First-principles data

- inverse spinel nickel ferrite (space group Imma), gap: HSE06, wavelength: 589, thickness: 500: an independent-particle absorption spectrum (r2SCAN+U, shifted to HSE06's gap) calculated height of the onset of absorption above the band gap 0.56 eV, refractive index at 589 nm 2.39, birefringence at 589 nm 0.095 [observed: NiFe2O4 (trevorite, Fd-3m): refractive index = 2.3 (at 589 nm)]
- TaW₈(1 0 1) surface (space group I4/mmm): r2SCAN+rVV10 work function 4.18 eV
- palladium(II) selenide (space group P4₂/mmc): DFT (r2SCAN) free path beyond which half of the heat is carried at 300 K by the Boltzmann equation in r2SCAN 55.9 nm, share of the heat-carrying phonons' scattering that is by four-phonon collisions at 300 K by the Boltzmann equation in r2SCAN 11.0 %
- Ba₂Zn₃In₅ (space group Ibam): DFT (r2SCAN) density 6.56 g/cm³, energy above competing phases 24 meV/atom, cohesive energy 2.49 eV/atom, states at Fermi level 0.38 per eV per atom
- LaGaOSe₂ (space group Pca2₁): DFT (r2SCAN) volume 22.1 Å³ per atom
- chromium(II) orthosilicate (space group Fddd): r2SCANh calculated least direct gap 3.58 eV, density 4.27 g/cm³, energy above competing phases 56 meV/atom
- ScMnSi (space group P-62m): DFT (r2SCAN) volume 16.5 Å³ per atom
- Sr₄SbAsO (space group P4/nmm): DFT (r2SCAN) bulk modulus 46 GPa
- Sc₂Mo (space group Cmcm): DFT (r2SCAN) mean ε2 of the transitions between bands from 800 to 2500 nm 36.8, mean absorption of a small sphere in water from 700 to 1350 nm 5.6 μm² per μm³, mean absorption of a small sphere in water from 400 to 700 nm 13.0 μm² per μm³
- NiCu₇ (space group R3̄m): DFT (r2SCAN) energy of formation 0.01 eV per atom
- SrAg₂GeS₄ (space group I222): r2SCAN+rVV10 density 4.73 g/cm³, energy above competing phases -23 meV/atom, cohesive energy 3.97 eV/atom [observed: SrAg2GeS4 (tetragonal, I-42m): density = 4.688 g/cm³ (calculated from X-ray cell)]
- YScO₂(011̄2) surface (space group R3̄m): DFT (r2SCAN) surface energy 0.91 J/m²
- Ca₄Mg₃H₁₄ (space group P6̄2m): hybrid DFT (HSE06) calculated least direct gap 4.29 eV
- MnCoGa (space group I4mm): r2SCAN+DMFT at 600 K with a fixed double counting resistivity's change with a tenth of the assumed scattering rate 8 %, paramagnet's power factor at 600 K by DMFT 1.5 μW/(cm K²), electrons' thermal conductivity at 600 K by DMFT 8.11 W/(m K)
- SnSiTe₂ (space group Pm): r2SCAN+rVV10 lattice thermal conductivity in its best direction at 300 K by the Boltzmann equation in r2SCAN 2.99 W/(m K)
- bixbyite indium oxide: G₀W₀@r2SCAN, with spin-orbit coupling where it matters, at 300 K density-of-states mass of the electrons by G0W0 0.20 mₑ
- MnFe₅(1 1 3) surface (space group Amm2): DFT (r2SCAN) surface energy 1.98 J/m²
- Nd3N2Cl (space group P63/mmc): r2SCAN, with a whole hole cross-section at the first peak of the N K edge with a whole hole 1.718 Mb, first peak of the N K edge with a whole hole 399.18 eV, first inflection of the N K edge with a whole hole 396.5 eV, tallest peak of the N K edge with a whole hole 399.2 eV
- Ag₂AlBSe₄ (space group I4̄): r2SCAN+rVV10 energy of formation -0.41 eV per atom
- Sc2GeS (space group I41/amd): DFT (r2SCAN) net moment 0.00 μB per atom
- Cs2CrF5 (space group P4/mmm): HSE06 with independent particles, at long wavelengths long-wave birefringence by independent particles on HSE06's bands 0.012, long-wave refractive index by independent particles on HSE06's bands 1.47
- Heusler Rh₂MnPb: r2SCAN, from the optical spectrum plasma energy of the free electrons 4.68 eV
- AlSb (space group F-43m): HSE06, on the structure from r2SCAN+rVV10, of the electrons alone, at long wavelengths birefringence in HSE06 0.000, refractive index in HSE06 3.154 [observed: refractive index = 3.4 (zincblende, at 785 nm)]
- RuIn₃ (space group P4₂/mnm): r2SCAN+rVV10 energy of formation -0.23 eV per atom
- BaCeO3 (space group Pm-3m), (110) surface: DFT (r2SCAN) ionization potential 5.13 eV
- tetragonal strontium molybdate: r2SCAN+rVV10 volume 14.4 Å³ per atom [observed: volume = 14.64 Å³/atom (298 K, diffraction)]
- Nb (space group Im-3m): DFT (r2SCAN) shear modulus 24 GPa, Young's modulus 69 GPa [observed: shear modulus = 37.7 GPa, Young's modulus = 105 GPa (293 K, isotropic aggregate)]
- Mg3Al2N4 (space group C2/c): hybrid DFT (HSE06) calculated least direct gap 4.10 eV
- Ca₂VN₃ (space group C2/c): hybrid DFT (HSE06) calculated least direct gap 2.83 eV
- BaTiOF₄ (space group Pbcm): hybrid DFT (HSE06) electronic permittivity 2.81, lowest optical vibration at Γ 41 cm⁻¹, highest vibration at Γ, with the longitudinal shift 876 cm⁻¹
- Ag₂HgSiO₄ (space group Fmm2): hybrid DFT (HSE06) calculated band gap 1.17 eV
- Mg2PN3 (space group Cmc21): AMSET (on r2SCAN's bands) mobility of electrons in the photodiode 144.4 cm²/(V s), mobility of holes in the photodiode 20.7 cm²/(V s)